First-principles data

When AlB2-type ZrB2 in No. 191 (under uniaxial strain of +3.6% in the [11-20] direction, other dimensions fixed) is calculated with DFT (PBE), the theoretical band-gap energy is 0.00 eV.
We ran DFT (PBEsol) on C15 HfZn2 in No. 227 and found that its Debye temperature (elastic) is 324.4 K. When HfZn2 (Fd-3m) is measured, the Debye temperature is 289 K (cubic Laves, MgCu2 type, calorimetric, low-temperature heat capacity).
We ran RPBE on Pt3NiGeSi3 in No. 6 and found that its density of states within about 0.2 eV of the Fermi energy is 0.295 states/eV per atom.
When Al6P5As in No. 156 is calculated with HSE06@PBE, the theoretical direct band gap is 3.022 eV.
We ran vdW-DF-cx on MnFe2Co2Ni7 in No. 115 and found that its E_f is -0.05 eV per atom.
When ε-Ag3Sn in No. 59 is calculated with PET-MAD-S 1.6 (machine-learned potential), the V/N is 18.9 Å^3/atom. Experiment gives it a volume of 18.49 Å³/atom (diffraction).
We ran DFT (PBE) on Cs2NaInCl6 in Fm-3m (+0.8% biaxial strain in the (001) plane) and found that its theoretical direct band gap is 3.173 eV. Experiment gives unstrained Cs2NaInCl6 (Fm-3m) an optical gap of 4.9 eV (powder, UV-vis absorption).
When CdHg2Se3 in No. 8 is calculated with DFT (LDA) (remark: doubtful: it includes the strain energy of another functional's geometry), the E_f is -0.29 eV per atom.
We ran HSE06@PBE on ordered CdS0.75Se0.25 in No. 156 and found that its theoretical direct band gap is 1.640 eV.
We ran PET-OMAD-S (machine-learned potential) on In2GaAlSb4 in Pmm2 (remark: without LO-TO splitting) and found that its highest Γ-point phonon frequency is 296 cm^-1.
When AuCuSn2 in No. 156 (ε_[0001] = +2%, uniaxial) is calculated with r²SCAN+D3(BJ), the theoretical band-gap energy is 0.00 eV.
We ran DFT (PBEsol) on C2Si in No. 156 and found that its theoretical band-gap energy is 1.18 eV.
When GeO2 in No. 15 is calculated with HSE06@PBE, the theoretical direct band gap is 5.247 eV. As measured, GeO2 (rutile, P42/mnm) has a band gap of 4.68 eV.
When Ti2MoCo in No. 123 is calculated with DFT (PBE) (remark: doubtful: it includes the strain energy of another functional's geometry), the E_f is -0.22 eV per atom.
We ran LAK on Ge2SiC in P3m1 (at 4 GPa) and found that its theoretical band-gap energy is 0.00 eV.
When BaSi2 in No. 191 is calculated with DFT (PBEsol), the density of states within about 0.2 eV of the Fermi energy is 0.582 states/eV per atom, the polycrystalline shear modulus in the Voigt-Reuss-Hill approximation is 30.89 GPa, the Young's modulus (Voigt–Reuss–Hill average) is 78.44 GPa, the elastic stiffness c11 is 88.12 GPa, the elastic stiffness c12 is 52.81 GPa and the elastic stiffness c13 is 32.34 GPa.
When TiMo2NiSi4 in No. 6 (ε_[100] = -3%, uniaxial) is calculated with DFT (PBE), the density of states within about 0.2 eV of the Fermi energy is 0.479 states/eV per atom, the energy relative to the unstrained structure is 9.900 meV atom⁻¹ and the tension-positive uniaxial stress is -6.284 GPa.
When ordered Sc0.5Al0.5N in No. 166 (+2% equibiaxial strain in (0001)) is calculated with DFT (LDA), the V/N is 9.9 Å^3/atom.
When Ga5AlAs5P in No. 156 is calculated with GFN1-xTB (tight binding), the elastic stiffness c44 is 18.43 GPa, the isotropic Poisson ratio (VRH) is 0.271, the Vickers hardness (empirical model) is 3.991 GPa, the vL (polycrystal) is 4.265 km/s, the isotropic aggregate VS is 2.392 km/s and the Debye temperature (elastic) is 277.1 K.
When Zn3BiPAs2 in No. 187 is calculated with PET-MAD-S 1.6 (machine-learned potential), the E_f is 0.11 eV per atom.
We ran RPBE on HfN in F-43m and found that its bulk modulus K is 190 GPa. Measurements on HfN (rock salt, Fm-3m) find a bulk modulus of 306 GPa.
We ran PBE+D3(BJ) on WMoS2Se2 in P-6m2 (+3.6% biaxial strain in the (0001) plane) and found that its V/N is 19.6 Å^3/atom.
We ran PET-OMAD-S (machine-learned potential) on KCd4P3 in No. 166 and found that its wavenumber of the lowest-lying optical phonon at the Brillouin zone centre (negative if imaginary) is 36.72 cm^-1.
When Ta2HfN3 in No. 187 is calculated with PET-OMat-S (machine-learned potential), the V/N is 11.3 Å^3/atom.